Simulation summary

MoW, (100) film, about 8 Å thick, with Ta for the outermost Mo
functional: PBEsol
work function: 4.10 eV

hexagonal cadmium sulfide
functional: PBE
volume: 26.0 Å³ per atom
measured: volume = 25.12 Å³/atom (diffraction)

C [Fd-3m], (110) surface, 8.8 Å film, hydrogen-capped
functional: PBEsol
ionization energy: 3.11 eV

Bi₂InS₂SbTe₄ [Pm], sheet, 3 layers
functional: LDA
remark: doubtful: the gap is so narrow that the bands may be inverted
electron effective mass: 0.13 electron masses

LaSn₄ [Cmcm]
functional: PBE
theoretical band gap: 0.00 eV

antiperovskite lithium oxychloride, F on the O site (FO), 1 in 8
functional: PBEsol
theoretical widest gap near the Fermi level: 4.481 eV
theoretical gap between filled and empty levels: 0.000 eV

CN₃NbTi₃ [R3m]
functional: r2SCAN
density of states within about 0.2 eV of the Fermi level: 0.363 states/eV per atom

CrNaSe₂ [R-3m]
functional: PBEsol
largest spin moment on one atom: 2.794 μB
measured: ordered moment = 2.3 μB (for Cr, neutron diffraction)

H₆MgSr₂, (10-10) film, about 9 Å thick (on the ordered crystal's own axes)
functional: PBEsol
electron affinity: 1.24 eV

SSeTi [P6₃mc]
functional: r2SCAN
remark: doubtful
density of states within about 0.2 eV of the Fermi level: 0.125 states/eV per atom

(110)-oriented zinc-blende aluminum phosphide surface, 9.7 Å film
functional: PET-OMAD-S (machine-learned potential)
surface energy: 1.02 J/m²

antimony trisulfide [R-3m], sheet, 3 layers
functional: optB88-vdW
ionization energy: 5.77 eV

TiO2 [P3121]
functional: PBE
theoretical smallest direct gap: 3.441 eV
measured: TiO2 (anatase, I41/amd): smallest direct gap = 3.5 eV

(11-20)-oriented N₂NbV surface [P-6m2], 7.1 Å film
functional: PBEsol
density of states within about 0.2 eV of the Fermi level: 0.425 states/eV per atom
spin polarisation near the Fermi level: -6.97 %

(100)-oriented dicobalt silicide surface [Pnma], 9.6 Å film
functional: PBEsol
work function: 4.47 eV

Hf₂S₃Se₃Ti [Cm], sheet, 2 layers
functional: MACE-MPA-0+D3(BJ) (machine-learned potential)
cleavage energy: 0.49 J/m²

C₄GeN₈Si [P-43m]
functional: PBE
remark: doubtful: the cell and its end members may not have kept one structure
energy of mixing from SiC2N4 and GeC2N4 in the Pn-3m structure: -0.133 meV/atom

tetragonal LaC2 [I4/mmm]
functional: PBEsol
lattice constant a: 3.892 Å
lattice constant c: 6.529 Å
density: 5.472 g/cm³
mean distance to the nearest neighbour: 1.735 Å
shortest distance between two atoms: 1.294 Å
measured: a = 3.934, c = 6.572 Å (CaC2 type, 297 K, neutron diffraction), density = 5290 kg/m³ (CaC2 type)

HfSi₄Ti [Amm2], Ta on the Hf site (TaHf), 1 in 9
functional: RPBE
density of states within about 0.4 eV of the Fermi level: 0.294 states/eV per atom

wurtzite ZnTe [P63mc], (11-20) surface, 4.2 Å film
functional: HSE06@PBE
electron affinity: 2.53 eV
measured: ZnTe (F-43m): electron affinity = 3.5 eV (300 K)

InO₃Sc [R-3]
functional: PBE
lattice constant a: 5.464 Å
lattice constant c: 14.55 Å
density: 5.502 g/cm³
mean distance to the nearest neighbour: 2.091 Å
shortest distance between two atoms: 2.076 Å

(111)-oriented diamond-cubic germanium surface [Fd-3m], 16.6 Å film, hydrogen-capped
functional: PBEsol
remark: doubtful: it includes the strain energy of another functional's geometry
surface energy relative to the bulk and H2 molecules: 0.276 J/m²

SnGeBi4Te8 [C2/m]
functional: r2SCAN
remark: doubtful: it includes the strain energy of another functional's geometry
formation energy: -0.23 eV per atom

AlGaInN₃ [Imm2]
functional: HSE06@PBE
theoretical widest gap near the Fermi level: 2.337 eV
theoretical gap between filled and empty levels: 2.337 eV